Simulation summary

PBE predicts that La2NiGe3 (P6/mmm) has a lattice constant a of 8.429 Å and a lattice constant c of 4.357 Å.
PBE gives ZrTaC2 (R-3m) a density of states within about 0.2 eV of the Fermi level of 0.293 states/eV per atom and a mean Fermi velocity of 7.149 10⁵ m/s.
PBEsol predicts that HfTaN2 (P-6m2) (remark: without LO-TO splitting) has a highest zone-center phonon of 665 cm⁻¹.
PBE+D3(BJ) predicts that laitakarite (Bi4Se3) (R-3m) (+1.6% biaxial strain in the (0001) plane) has a volume of 30.2 Å³ per atom. In experiments on unstrained Bi4Se3 (R-3m), the volume is 30.08 Å³/atom (diffraction).
PBE predicts that wurtzite ZnO (P63mc) (at 10 GPa) has a change in volume of -6.433 %.
r2SCAN predicts that HoFe2Sn2 (I4/mmm) has a magnetic moment of 1.85 μB per atom.
PET-MAD-S 1.6 (machine-learned potential) predicts that B3Al3N5P (P3m1) has a formation energy of -0.82 eV per atom.
PBE gives zinc blende TiC (F-43m) a calculated smallest direct gap of 0.455 eV.
PET-MAD-S 1.6 (machine-learned potential) gives KNbO3 (Amm2) (+3% shear strain between [001] and [010]) an energy relative to the unstrained cell of 0.970 meV/atom and a shear stress of 0.719 GPa.
r2SCAN predicts that Y3TiO6 (P-62m) (+1% biaxial strain in the (0001) plane) has a magnetic moment of 0.08 μB per atom.
GFN1-xTB (tight binding) gives ordered Ge0.25Si0.75 (Imm2) a volume of 22.6 Å³ per atom.
PET-OMAD-S (machine-learned potential) predicts that RbN2 (I4/mmm) has an elastic constant C44 of 3.26 GPa and a Poisson's ratio (Hill average) of 0.272.
PBEsol predicts that RuW7 (Im-3m) (-0.8% uniaxial strain along [111]) has a lattice constant a of 6.270 Å, a density of 18.70 g/cm³, a mean distance to the nearest neighbour of 2.696 Å, a shortest distance from W to its first shell of neighbours of 2.696 Å, a longest distance from W to its first shell of neighbours of 2.721 Å and a mean transverse strain of 0.240 %.
PBEsol predicts that delta2-MoN (uniaxial [11-20] strain of +1%) has a density of states within about 0.2 eV of the Fermi level of 0.466 states/eV per atom, a mean Fermi velocity of 6.943 10⁵ m/s, an energy relative to the unstrained cell of 1.355 meV/atom and a uniaxial stress, positive in tension of 4.861 GPa.
PBEsol predicts that a nanosheet of PtS2 has a mean in-plane Young's modulus of the sheet of 82.76 N/m.
PBE gives TaNbCN (P3m1) a volume of 13.7 Å³ per atom.
MACE-MPA-0 (machine-learned potential) gives RuNiBi2 (P-3m1) a formation energy of 0.13 eV per atom.
PBEsol predicts that In2GaP2Bi (P3m1) (-1.5% biaxial strain parallel to (0001), zero out-of-plane strain) has a calculated band gap of 0.00 eV.
HSE06@PBE gives HfSiC2 (P6_3mc) a calculated band gap of 1.87 eV.
PBE predicts that MnNi3 (P4/mmm) (uniaxial [001] strain of +1.6%) (remark: doubtful) has a density of states within about 0.4 eV of the Fermi level of 1.384 states/eV per atom.
revPBE+D3(BJ) gives ordered Ga0.5Al0.5N (P3m1) ((0001) in-plane biaxial strain of +1.5%) an electron effective mass of 0.24 electron masses.
B3LYP predicts that ordered ZnSi0.5Ge0.5P2 (Pc) has a calculated smallest direct gap of 2.683 eV.
MACE-MPA-0+D3(BJ) (machine-learned potential) predicts that Li7Cu2N3 (R-3m) has a bulk modulus of 81 GPa.
PBE predicts that HfNbO4 (I4_1/amd) ((100) in-plane biaxial strain of +1.5%) (remark: doubtful: the average over energy may be far from the value at the Fermi level itself, and can even change the other way) has a density of states within about 0.4 eV of the Fermi level of 0.620 states/eV per atom.